DFT results

rVV10 gives HfSnS4 (C2/m, no. 12) (remark: without LO-TO splitting) a highest zone-center phonon of 318 cm-1.
GGA-PBEsol gives SnGeS4 (I-4, no. 82) ((100) biaxial strain, ε = +4.5%) (remark: without LO-TO splitting) a highest zone-center phonon of 377 cm-1.
PET-OMat-S (machine-learned potential) gives GeSb2Se2Te2 (R-3m, no. 166) (remark: without LO-TO splitting) a highest zone-center phonon of 180 cm-1.
GGA-PBEsol predicts that NiAs-type SnCu (P6_3/mmc, no. 194) (remark: without LO-TO splitting) has a highest zone-center phonon of 236 cm-1.
r²SCAN predicts that AgCuMgSnTe4 (I-4) (remark: without LO-TO splitting) has a highest zone-center phonon of 254 cm-1.
PET-OMAD-S (machine-learned potential) predicts that In2Te (Cmcm, no. 63) (remark: without LO-TO splitting) has a highest zone-center phonon of 115 cm-1.
optB88-vdW gives LuCuCd (P6_3/mmc, no. 194) (remark: without LO-TO splitting) a highest zone-center phonon of 167 cm-1.
vdW-DF3-opt2 predicts that WSi (P4/nmm, no. 129) (remark: without LO-TO splitting) has a highest zone-center phonon of 376 cm-1.
r²SCAN gives Sr2BaPbS4 (P2/m, no. 10) (remark: without LO-TO splitting) a highest zone-center phonon of 252 cm-1.
HSE predicts that Zn3Al (I4/mmm, no. 139) (remark: without LO-TO splitting) has a highest zone-center phonon of 226 cm-1.
HISS gives Zr2TiAu (P4/mmm, no. 123) (remark: without LO-TO splitting) a highest zone-center phonon of 244 cm-1.
GFN1-xTB (tight binding) predicts that Ga4AlP4As (Imm2, no. 44) (remark: without LO-TO splitting) has a highest zone-center phonon of 389 cm-1.
r²SCAN predicts that RbBiIn2Cl6 (R3, no. 146) (remark: doubtful: it relaxed to a cell whose proportions differ from the given one's by over 8%; without LO-TO splitting) has a highest zone-center phonon of 250 cm-1.
r²SCAN gives Pb4SnS4Se (R-3m) (-1% biaxial strain in the (0001) plane) (remark: without LO-TO splitting) a highest zone-center phonon of 235 cm-1.
GGA-PBEsol gives Mo2NiRh (Cmmm, no. 65) (remark: without LO-TO splitting) a highest zone-center phonon of 243 cm-1.
PET-MAD-S 1.6 (machine-learned potential) predicts that HgMg3SeTe3 (P3m1) (remark: without LO-TO splitting) has a highest zone-center phonon of 302 cm-1.
GFN1-xTB (tight binding) gives SnGeSi6 (Pmm2, no. 25) (remark: without LO-TO splitting) a highest zone-center phonon of 461 cm-1.
PET-MAD-S 1.6 (machine-learned potential) gives Hf5Pt3 (P-4m2, no. 115) (+3% strain applied along the [001] axis) (remark: without LO-TO splitting) a highest zone-center phonon of 228 cm-1.
PET-OMat-S (machine-learned potential) predicts that Zn4Si (I-42m, no. 121) (lattice fixed to that of Au4Si) (remark: without LO-TO splitting) has a highest zone-center phonon of 274 cm-1.
GGA-PBEsol predicts that pyrochlore Lu2V2O7 (+2.4% uniaxial deformation along [110], cell otherwise fixed) (remark: without LO-TO splitting) has a highest zone-center phonon of 636 cm-1.
HSE06+D3(BJ) gives In4Se3S (R3m, no. 160) (at 0.5 GPa) (remark: without LO-TO splitting) a highest zone-center phonon of 280 cm-1.
SG4 gives LaMg (Cmcm, no. 63) (remark: without LO-TO splitting) a highest zone-center phonon of 248 cm-1.
r²SCAN predicts that Lu2CuO4 (Cmce, no. 64) (remark: without LO-TO splitting) has a highest zone-center phonon of 704 cm-1.
r²SCAN gives Rh2AgIn (P4/mmm) (remark: without LO-TO splitting) a highest zone-center phonon of 197 cm-1.
r²SCAN predicts that PbHg2ZnTe4 (P3m1, no. 156) (remark: without LO-TO splitting) has a highest zone-center phonon of 162 cm-1.
GGA-PBEsol predicts that BaSiTe3 (P-1, no. 2) (remark: without LO-TO splitting) has a highest zone-center phonon of 375 cm-1.
SevenNet-0 (machine-learned potential) predicts that LaYCu2 (Amm2, no. 38) (remark: without LO-TO splitting) has a highest zone-center phonon of 122 cm-1.
Experiment gives unstrained AlAs (zinc blende, F-43m) a highest zone-centre phonon of 363 cm⁻¹ (Raman). HSE gives B8 aluminum arsenide ((0001) biaxial strain, ε = -1.2%) (remark: without LO-TO splitting) a highest zone-center phonon of 401 cm-1.
Measurements on unstrained CdIn2S4 (spinel, Fd-3m) find a highest zone-centre phonon of 374 cm⁻¹ (76 K, A1g, Raman). r²SCAN gives cadmium indium sulfide (CdIn2S4) (I-42m, no. 121) ([001]–[100] shear strain: +1.5%) (remark: without LO-TO splitting) a highest zone-center phonon of 326 cm-1.
r²SCAN gives Cr3Si (Pm-3n) (-1% biaxial strain in the (111) plane) (remark: without LO-TO splitting) a highest zone-center phonon of 441 cm-1.
r²SCAN predicts that L21 FeCo2Ga (remark: without LO-TO splitting) has a highest zone-center phonon of 268 cm-1.
r²SCAN gives PbSr3S4 (P4/mmm, no. 123) (remark: without LO-TO splitting) a highest zone-center phonon of 244 cm-1.